LDA run on rhombohedral graphite (carbon) [R-3m], two-dimensional structure, 4-layer slab finished: work function φ = 4.46 eV; vs experimental value: C (graphene): work function 4.92 eV (monolayer, single layer, CVD-grown, wet-transferred, KPFM)
r2SCAN+SOC run on rock-salt hafnium(III) nitride(001) surface, 18.2 Å thick layer finished: work function φ = 2.17 eV; vs experimental value: HfN (Fm-3m): work function 3.7 eV
PBEsol run on CNTiV(110) surface [P4/mmm], 8.3 Å thick layer finished: work function φ = 3.69 eV
PBE run on calcium monosilicide, slab model of the (001) surface, thickness ≈ 10 Å, Sr substituted for the outermost Ca finished: work function φ = 2.22 eV
PBE run on NbWMo [Cmcm], (001) surface, 11.4 Å film finished: work function φ = 4.53 eV
PBEsol run on WReCo2P2 [Pmn21], (100) surface, 3.8 Å film finished: work function φ = 5.10 eV
rev-vdW-DF2 run on hexagonal close-packed elemental lead(10-10) surface, 17.9 Å thick layer finished: work function φ = 3.95 eV; vs experimental value: Pb (phase not stated): work function 4.25 eV (polycrystal or average over low-index faces)
r2SCAN+D3(BJ) run on gold(111) surface, 7.1 Å thick layer (remark: doubtful) finished: work function φ = 5.27 eV; vs experimental value: work function 5.5 eV ((111) face, two-photon photoemission)
PBE run on AsCoLi(100) surface [P4/nmm], 7.5 Å thick layer finished: work function φ = 4.14 eV
PBE+D3(BJ) run on SSe3SnTi [Pm], two-dimensional structure, 2-layer slab finished: work function φ = 5.72 eV
PBEsol run on VSe [P63/mmc], (10-10) surface, 15.8 Å film finished: work function φ = 4.58 eV
r²SCAN run on Co2GeSi(100) surface [C2/m], 11.6 Å thick layer finished: work function φ = 4.50 eV